DFT results

1. CuIn5S8 (F-43m): r2SCAN volume 22.1 Å3/atom
2. FeReSi (P3m1): r2SCAN volume 12.5 Å3/atom
3. RhErGe (Pnma): r2SCAN volume 18.2 Å3/atom
4. MnTa44B90 (C2/m): PBEsol volume 9.0 Å3/atom
5. tricalcium aluminate (R-3): r2SCAN volume 13.7 Å3/atom [measured: Ca3Al2O6 (Pm-3m): volume = 13.43 Å³/atom (diffraction)]
6. Sn2Ni2MgLa (P-3m1): r2SCAN volume 20.6 Å3/atom
7. RhNi12Fe3 (P4/mmm): r2SCAN volume 11.0 Å3/atom
8. K4Au7Ge2 (R-3m): r2SCAN volume 26.4 Å3/atom [measured: volume = 25.47 Å³/atom (diffraction)]
9. Al2Ru (I4/mmm): r2SCAN volume 13.7 Å3/atom
10. vanadium disilicide (Fddd): r2SCAN volume 12.5 Å3/atom [measured: VSi2 (P6422): volume = 12.82 Å³/atom (diffraction)]
11. WAl24Ga7N32 (P1): r2SCAN volume 10.7 Å3/atom
12. AlGa7Cd8P8S8 (P1): r2SCANh volume 22.4 Å3/atom
13. Ru2Y5 (C2/c): r2SCAN volume 26.1 Å3/atom
14. Ba2MgP2 (Cmc21): r2SCAN+rVV10 volume 30.2 Å3/atom
15. Cu2Sc5 (C2/c): r2SCAN volume 20.6 Å3/atom
16. phi-Al10Mn3: r2SCAN volume 14.8 Å3/atom
17. Sn16Zn15RuSb32 (P-4): PBEsol volume 31.0 Å3/atom
18. Ni6Ca3Sb4As2 (Immm): r2SCAN volume 18.8 Å3/atom
19. Al3AgAs2Se2 (P-4m2): HSE06 volume 23.9 Å3/atom
20. Lu5Se2S5 (C2/m): r2SCAN volume 22.2 Å3/atom
21. InAsTe (Pnma): vdW-DF3-opt2 volume 30.0 Å3/atom
22. ordered InTe0.5Se0.5 (R3m): r2SCAN volume 34.0 Å3/atom
23. Pt2As2N (P-3m1): r2SCAN volume 18.0 Å3/atom
24. In5Pt2Hf4 (P2/m): r2SCAN volume 21.1 Å3/atom